* Mg2Te3Zn in P-3m1: PET-OMat-S (machine-learned potential) cell volume per atom 25.9 Å^3/atom
* MoS4Zr in Cm: GFN1-xTB (tight binding) (remark: doubtful: it relaxed to a cell whose proportions differ from the given one's by over 8%) cell volume per atom 19.4 Å^3/atom
* Hf6In3Nb2W in Cmmm: DFT-r2SCAN (remark: without LO-TO splitting) highest optical phonon frequency at Γ 195 cm-1
* Al3Zr in P4/mmm: PET-OMat-S (machine-learned potential) cell volume per atom 18.1 Å^3/atom [experiment: Al3Zr (I4/mmm): volume 17.28 Å³/atom (diffraction)]